Compound & Space group & Case & Theory & Computed minimum direct band gap [eV] & lab value \\
\hline
trigonal ZrSi$_{3}$O$_{8}$ & P3m1 & - & PBEsol & 4.648 & - \\
LaScSi2O7 & C2 & on the lattice of LuScSi2O7 & HSE06 & 6.987 & - \\
monoclinic InTeI & P2$_{1}$/c & in the AuTeI lattice & GLLB-SC & 1.770 & - \\
tetragonal Rb$_{3}$NbS$_{4}$ & I$\bar{4}$2m & - & HSE06@PBE & 3.673 & - \\
tetragonal Ca$_{2}$TiPbO$_{6}$ & P4/mmm & - & PW91 & 1.638 & - \\
trigonal ordered Mg$_{0.25}$Cd$_{0.25}$Zn$_{0.5}$O & P3m1 & - & LDA & 0.309 & - \\
trigonal HfGeSi$_{2}$O$_{8}$ & P3m1 & at 3 gigapascals & HSE06@PBE & 6.087 & - \\
luzonite-type In$_{0.75}$Ga$_{0.25}$As & P$\bar{4}$3m & - & HSEsol & 0.694 & In0.75Ga0.25As (alloy, F-43m): band gap 0.57 eV (12 K, band-to-band photoluminescence peak) \\
monoclinic dicalcium germanate & P2$_{1}$/c & - & PBE0 & 6.529 & - \\
rutile TiO2 & P42/mnm & - & PBEsol0 & 4.037 & smallest direct gap 3.2 eV (rutile) \\
cubic aluminium nitride & F$\bar{4}$3m & (111) in-plane biaxial strain of -2% & HSE06 & 5.951 & AlN (F-43m): smallest direct gap 5.93 eV (film, spectroscopic ellipsometry) \\
rhombohedral PbSiC$_{2}$ & R3m & - & HSE06@PBE & 1.649 & - \\